| crystal | space group | case | method | atomic volume [Å^3/atom] | expt. |
|---|---|---|---|---|---|
| lead monosulfide (PbS) | Pnma | - | r2SCAN+rVV10 | 26.2 | PbS (Fm-3m): volume 25.86 Å³/atom (120 K, diffraction) |
| PbSn3Te4 | Cmmm | - | r2SCAN+rVV10 | 32.4 | - |
| nickel(IV) oxide (NiO2) | P63mc | - | r2SCAN+U+rVV10 | 9.6 | - |
| CoCrTe4 | P2/m | - | r2SCAN+rVV10 | 24.3 | - |
| (YxGd1−x)2O3 (x = 0.25) | Ia-3 | randomly substituted solid solution | r²SCAN | 15.5 | - |
| CaRhSn | P4/nmm | - | r2SCAN+rVV10 | 22.9 | - |
| Ru0.733Rh0.267Al | Pm-3m | random alloy | r²SCAN | 13.2 | - |
| VxNi1−xB (x = 0.733) | Cmcm | randomly substituted solid solution | r²SCAN | 8.8 | - |